compound	symmetry	case	observed	method	volume [Å³ per atom]
AlBiS	C2/m	-	-	r²SCAN+D3(BJ)	27.1
L12 Ni$_3$Fe	Pm-3m	+4.5% biaxial strain in the (111) plane	unstrained Ni3Fe (Pm-3m): volume 11.14 Å³/atom (diffraction)	DFT (r2SCAN)	11.6
YZr$_4$Mn$_5$	P4/mmm	-	-	PET-OMat-S (machine-learned potential)	16.9
ScCrIr$_6$	P4/mmm	-	-	SevenNet-l3i5 (machine-learned potential)	14.6
Zr$_5$Al$_2$B$_3$	R-3m	-	-	DFT (r2SCAN)	17.9
BiSb$_3$As$_4$S$_4$	Cm	-	-	PET-MAD-S 1.6+D3(BJ) (machine-learned potential)	24.6
IrAlO$_4$	I4$_1$md	+2% uniaxial strain along [110]	-	DFT (r2SCAN)	9.8
Ag$_2$Li$_2$TiS$_4$	I-42m	-	-	DFT (PBEsol)	20.2